[revPBE] TlBiS2 (thallium bismuth sulfide) (space group No. 166): theoretical band gap Eg = 0.31 eV [experimental value: band gap = 0.4 eV]
[r2SCAN meta-GGA] MgCN2 (space group No. 166): theoretical band gap Eg = 4.25 eV
[PW91] cubic SrF2: theoretical band gap Eg = 7.08 eV
[r2SCAN meta-GGA] LaSi2Ge2 (space group No. 164), on the lattice of LaAl2Ge2: theoretical band gap Eg = 0.00 eV
[DFT (PBEsol)] InGaN2 (indium gallium nitride) (space group No. 160): theoretical band gap Eg = 0.18 eV [experimental value: In0.5Ga0.5N (alloy, wurtzite, P63mc): band gap = 1.75 eV (film, 295 K, optical absorption)]
[GW (G0W0 from PBE)] intermetallic NbCoSn (space group No. 216): theoretical band gap Eg = 0.74 eV
[rSCAN] Sc4SN3 (space group No. 221): theoretical band gap Eg = 0.00 eV
[PBE0@PBE] NaMgAs (sodium magnesium arsenide) (space group No. 129): theoretical band gap Eg = 2.31 eV
[DFT (PBE)] AuCu3-type YIn3 (space group No. 221), at 8 GPa: theoretical band gap Eg = 0.00 eV [experimental value: YIn3 (L1_2, Pm-3m) at ambient pressure: band gap = 0 eV (a metal, no gap)]
[HSE06@PBE] Rb3AgBr4 (space group Pm-3m): theoretical band gap Eg = 2.76 eV
[GW (G0W0 from LDA)] KMgP (potassium magnesium phosphide) (space group No. 129): theoretical band gap Eg = 2.38 eV
[AM05] B3N2As (space group I-4m2): theoretical band gap Eg = 0.59 eV